First-principles data

TM run on cubic Y₆In₂O in No. 225 finished: ΔEf = -1.0 eV/atom
r2SCAN+D3(BJ) run on Y2ScIrIn3Sn2 in Amm2 finished: ΔEf = -0.7 eV/atom
MACE-MPA-0+D3(BJ) (machine-learned potential) run on La2Ti2O5Se2 in I4/mmm finished: ΔEf = -3.0 eV/atom
PET-OMAD-S (machine-learned potential) run on HfMoNb in P4/nmm finished: ΔEf = -0.1 eV/atom
DFT (PBEsol) run on ZrGe5As8 in I-4 finished: ΔEf = 0.0 eV/atom
r2SCAN meta-GGA run on orthorhombic Rb₃NbSe₂Te₂ in No. 42 finished: ΔEf = -1.2 eV/atom
HSE06 hybrid DFT run on cubic Mo₃Al in No. 225 (remark: doubtful: it includes the strain energy of another functional's geometry) finished: ΔEf = 0.0 eV/atom
HSE06 hybrid DFT run on tetragonal Co₃FePdNi₃ in No. 99 finished: ΔEf = -0.1 eV/atom
r2SCAN meta-GGA run on orthorhombic Mn₆B₂Si in No. 71 finished: ΔEf = 0.0 eV/atom
DFT-LDA run on trigonal SnS₂O₆ in No. 164 finished: ΔEf = -1.5 eV/atom
MACE-MPA-0 (machine-learned potential) run on monoclinic IrRuNiSi₃ in No. 6 finished: ΔEf = -0.5 eV/atom
HSE06 hybrid DFT run on Cs2SrS2O8 in R-3m finished: ΔEf = -2.2 eV/atom
HSE06 hybrid DFT run on tetragonal Ba₂Cu₂BiSbF₂ in No. 99 (remark: doubtful: it includes the strain energy of another functional's geometry) finished: ΔEf = -1.8 eV/atom
DFT-LDA run on tetragonal HfNiSiAs in No. 129 finished: ΔEf = -0.7 eV/atom
DFT (PBEsol) run on orthorhombic TaMo₃Ir₂Co₂ in No. 42 finished: ΔEf = -0.2 eV/atom
r2SCAN meta-GGA run on triclinic Li₂HgSnS₂Te₂ in No. 1 finished: ΔEf = -0.7 eV/atom
PET-MAD-S 1.6 (machine-learned potential) run on Ga4SbBi3 in R3m finished: ΔEf = -0.1 eV/atom
RPA@r2SCAN run on tetragonal BaYAlO₄ in No. 107 (remark: doubtful: it includes the strain energy of another functional's geometry) finished: ΔEf = -3.4 eV/atom
MACE-MPA-0 (machine-learned potential) run on LiHfIrGe in F-43m finished: ΔEf = -0.7 eV/atom
PBEsol+D3 run on BaCuBi in P63/mmc (remark: doubtful: it includes the strain energy of another functional's geometry) finished: ΔEf = -0.5 eV/atom
DFT-LDA run on orthorhombic SnH₃BrClF in No. 62 (remark: doubtful: it includes the strain energy of another functional's geometry) finished: ΔEf = -0.5 eV/atom
DFT (PBEsol) run on triclinic KHSO₃ in No. 2 finished: ΔEf = -1.5 eV/atom
mBEEF run on cubic ScCu₂Zn in No. 225 finished: ΔEf = -0.3 eV/atom
PET-OMat-S (machine-learned potential) run on rhombohedral KTiTe₂ in No. 160 finished: ΔEf = -0.8 eV/atom
HSE06 hybrid DFT run on tetragonal HfVMoGa₄ in No. 119 finished: ΔEf = -0.4 eV/atom
SCAN run on rhombohedral KBe₂BO₃Br₂ in No. 155 (remark: doubtful: it includes the strain energy of another functional's geometry) finished: ΔEf = -2.5 eV/atom
DFT-LDA run on C4F6 in R-3m finished: ΔEf = -1.1 eV/atom
WC run on tetragonal ordered Fe₃Ga₀.₅In₀.₅ in No. 123 (remark: doubtful: it includes the strain energy of another functional's geometry) finished: ΔEf = 0.0 eV/atom
DFT (PBEsol) run on monoclinic CaCuAuGeS₄ in No. 5 finished: ΔEf = -0.7 eV/atom
DFT-LDA run on monoclinic ordered Zr₀.₅Ti₀.₅MnCo in No. 7 (remark: doubtful: it includes the strain energy of another functional's geometry) finished: ΔEf = -0.3 eV/atom
SCAN run on rhombohedral CaAlSbS in No. 160 (remark: doubtful: it includes the strain energy of another functional's geometry) finished: ΔEf = -1.1 eV/atom
DFT (PBEsol) run on Mg4Nb2O9 in P321, P321 order with 50% unlike pairs finished: ΔEf = -2.7 eV/atom; vs experiment: Mg4Nb2O9 (P-3c1): formation enthalpy -4424 kJ/mol (powder, DSC heat of reaction of MgO with Nb2O5)